Calculated properties

## AuTeI (P21/c)
BLYP results
remark: it relaxed far from the starting structure
mean atomic volume: 67.9 A^3/atom
experiment: volume 32.36 Å³/atom (diffraction)

## rhombohedral bismuth
vdW-DF-cx results
mean atomic volume: 34.5 A^3/atom
experiment: volume 35.07 Å³/atom (78 K, diffraction)

## rhombohedral perovskite praseodymium aluminate
B3LYP results
mean atomic volume: 11.0 A^3/atom
experiment: volume 10.78 Å³/atom (diffraction)

## Na2CdSnS4 (C2)
GGA-PBEsol results
mean atomic volume: 26.3 A^3/atom